Simulation summary

rocksalt indium arsenide (Fm-3m), at 2 GPa by DFT (LDA) => atomic volume 21 Å³/atom; vs measured: InAs (F-43m) at ambient pressure: volume = 27.79 Å³/atom (diffraction)
Ir8Pt (I4/mmm) by GFN1-xTB (tight binding) (remark: without LO-TO splitting) => highest phonon wavenumber at q = 0 (without LO–TO splitting) 137 cm⁻¹